DFT results

## Rb2CdSe2O6 in #166, As-on-O substitution, 1 of 24 replaced
DD-r²SCANH results
calculated electronic gap between occupied and empty levels: 3.370 eV
net spin magnetisation per cell: 1 μ_B
largest single-site spin moment (m_max): 0.430 μ_B

## Ta3V3Rh2 in #155, (10-10) face, 8.0 Å thin film
DFT-HSE06 results
DOS within ~0.2 eV of EF: 0.694 states/eV per atom

## RbNaMg2P2 in #99, Ba-on-Rb substitution, 1 of 8 replaced
DFT-r2SCAN results
cell parameter a: 4.373 Å
c: 7.859 Å
average distance from the impurity site to the 13 nearest atoms: 3.662 Å
atomic volume change ΔΩ/Ω0: -0.586 %

## Hg4Zn2Se3Te3 in #156, Cd-on-Zn substitution (next to 4 Se), 1 of 6 replaced
DFT-PBEsol results
substitution energy E_sub: -0.14 eV

## Y3PdAg2 in P4/mmm
DFT-r2SCAN results
cell parameter a: 3.572 Å
c: 10.82 Å

## Mg4In3Ga2 in #12, (001) face, 8.9 Å thin film
DFT-PBEsol results
γ_surf: 0.72 J/m²

## barium calcium tungstate in #12, (010) face, 8.8 Å thin film
DFT-HSE06 results
calculated band gap: 3.68 eV
expt.: bulk Ba2CaWO6 (I4/m): band gap 3.6 eV (powder, diffuse reflectance)

## CoAu2Zn5, (100) slab, ~8 Å thick, indexed on the ordered crystal's axes
DFT-PBEsol results
work function Φ: 4.48 eV

## WMoC in P-3m1, (10-10) surface, 5.3 Å film
r²SCAN+SOC results
DOS within ~0.2 eV of EF: 0.792 states/eV per atom

## Hf2BiSb5 in #8
SCAN results
DOS within ~0.4 eV of EF: 0.417 states/eV per atom

## AgCuTl2Cl6 in #139, (100) face, 13.7 Å thin film
DFT (LDA) results
remark: doubtful: it includes the strain energy of another functional's geometry
γ_surf: 0.33 J/m²

## La2AgSn2, (100) slab, ~8 Å thick, indexed on the ordered crystal's axes
DFT (LDA) results
work function Φ: 3.11 eV

## KMnF2Cl2 in #12, neutral F vacancy, relative to the pure elements, supercell of 24 atoms
DFT-PBEsol results
remark: not the ground state
E_form: 3.37 eV

## AsS2, neutral S vacancy (next to 2 As) in a sheet, supercell of 30 atoms
HISS results
remark: doubtful
electron affinity: 3.52 eV

## NiCu4Al5 in #123
OFR2 results
remark: doubtful: it includes the strain energy of another functional's geometry
enthalpy of formation: -0.28 eV atom⁻¹

## InAlPSb in #9, (010) face, 8.5 Å thin film
DFT-PBEsol results
calculated band gap: 1.01 eV

## TiNbMoCo in Imm2, (010) surface, 4.3 Å film
DFT-r2SCAN results
work function Φ: 3.95 eV

## K2TeS3 in P21/c, Se substituting for Te, 1 in 4
GAM results
substitution energy E_sub: 0.65 eV

## InAl2P3 in #156, neutral P vacancy (site 4 of 6), supercell of 48 atoms
DSH results
calculated max. energy gap near EF: 0.331 eV
calculated electronic gap between occupied and empty levels: 0.000 eV

## GdAl2Si2 in P-3m1
DFT-PBEsol results
DOS within ~0.2 eV of EF: 0.443 states/eV per atom
spin polarization P close to the Fermi level: -22.27 %
largest single-site spin moment (m_max): 6.973 μ_B

## BiAlO3 in Pcca, (001) surface, 4.9 Å film
r²SCAN+D4 results
γ_surf: 1.22 J/m²

## CsKNaP in P-3m1, (10-10) surface, 9.0 Å film
DFT-r2SCAN results
calculated smallest valence-to-conduction band gap at the same k-point: 0.376 eV

## chalcopyrite copper indium telluride, Ti-on-Cu substitution, 1 of 8 replaced
SCAN+rVV10 results
remark: doubtful: the moment doesn't fit the electron count, so bands are partly filled on this k-mesh
net spin magnetisation per cell: 2.231 μ_B
largest single-site spin moment (m_max): 1.495 μ_B

## Pd2GeO6, As substituting for O (next to 2 Ge and 1 Pd) in a sheet, 1 in 30
DFT-HSE06 results
substitution energy E_sub: 3.42 eV